{"compound": "CsCl-type FeAl", "lab value": "formation enthalpy -50 kJ/mol (thermochemical measurement)", "method": "DFT (PBEsol)", "E_form [eV per atom]": -0.3}
{"compound": "monoclinic WNiRu3", "space_group": "Cm", "method": "PET-OMat-S (machine-learned potential)", "cell volume per atom [Å³/atom]": 14}
{"compound": "hexagonal EuPd5", "space_group": "P6/mmm", "system": "+0.5% biaxial strain in the (0001) plane", "method": "DFT (PBEsol)", "cell volume per atom [Å³/atom]": 18}
{"compound": "trigonal Hf3NbC2Si2", "space_group": "P3m1", "system": "+3% uniaxial strain along [1-100]", "method": "DFT (PBEsol)", "DOS near E_F (about ±0.2 eV) [states/eV per atom]": 0.428, "E(ε) − E(0) [meV/atom]": 6.581, "longitudinal stress in uniaxial tension (+) or compression (−) [GPa]": 5.409}
{"compound": "orthorhombic RbKMg2BiSb", "space_group": "Amm2", "method": "rMS-RPBEl", "remark": "doubtful: it includes the strain energy of another functional's geometry", "energy relative to the ordered Imm2 structure [meV/atom]": -0.424}
{"compound": "tetragonal Rh2Pd2SbAs", "space_group": "P4mm", "system": "+2% uniaxial strain along [110]", "method": "PBEsol+SOC", "DOS near E_F (about ±0.2 eV) [states/eV per atom]": 0.164}
{"compound": "tetragonal CsLaSn2O6", "space_group": "P4/mmm", "method": "SevenNet-0 (machine-learned potential)", "lowest q = 0 optical phonon frequency ν_opt (minus sign if imaginary) [cm⁻¹]": -30.64}
{"compound": "C40 VSi2", "space_group": "P6422", "lab value": "shear modulus 147.9 GPa (single crystal, Hill average of measured single-crystal elastic constants), Young's modulus 342.6 GPa (single crystal, Hill average of measured single-crystal elastic constants), C11 357.8 GPa (experimental value quoted from Chu et al. 1996), C12 50.6 GPa (experimental value quoted from Chu et al. 1996), C13 68.1 GPa (experimental value quoted from Chu et al. 1996), C33 422.3 GPa (experimental value quoted from Chu et al. 1996)", "method": "MACE-MPA-0 (machine-learned potential)", "VRH shear modulus G [GPa]": 148.8, "E_VRH [GPa]": 365.7, "elastic stiffness constant C11 [GPa]": 424.9, "elastic stiffness constant C12 [GPa]": 97.03, "elastic stiffness constant C13 [GPa]": 129.3, "elastic stiffness constant C33 [GPa]": 467.5}
{"compound": "Na2AgPd3Al4", "space_group": "P-4m2", "method": "PET-OMAD-S (machine-learned potential)", "remark": "doubtful: it relaxed to a cell whose proportions differ from the given one's by over 8%", "E_form [eV per atom]": -0.4}
{"compound": "rhombohedral KRhSe2", "space_group": "R-3m", "system": "+1% uniaxial strain along [0001]", "method": "HSE06 hybrid DFT", "cell volume per atom [Å³/atom]": 23}
{"compound": "trigonal Co2BiO6", "space_group": "P-31m", "method": "DFT-LDA", "net magnetic moment μ [μB per atom]": 0.2}
{"compound": "rhombohedral As2S2Se", "space_group": "R3m", "system": "on the lattice of Sb2S2Se", "method": "rev-vdW-DF2", "remark": "doubtful: the gap is so narrow that the bands may be inverted", "reciprocal of the direction-averaged inverse hole effective mass [m_0]": 0.865}
{"compound": "trigonal PtCu5Al4", "space_group": "P3m1", "method": "MACE-MPA-0 (machine-learned potential)", "cell volume per atom [Å³/atom]": 14}
{"compound": "C7H8O2Te", "space_group": "P-1", "method": "HSE06+D3", "remark": "doubtful", "reciprocal of the direction-averaged inverse hole effective mass [m_0]": 2.354}
{"compound": "orthorhombic Sc2NbVO8", "space_group": "Amm2", "method": "r2SCAN meta-GGA", "remark": "doubtful", "reciprocal of the direction-averaged inverse hole effective mass [m_0]": 2.263}
{"compound": "NaSc2NbO6", "space_group": "R3", "method": "MACE-MPA-0 (machine-learned potential)", "remark": "without LO-TO splitting", "highest optical phonon frequency at Γ [cm⁻¹]": 679}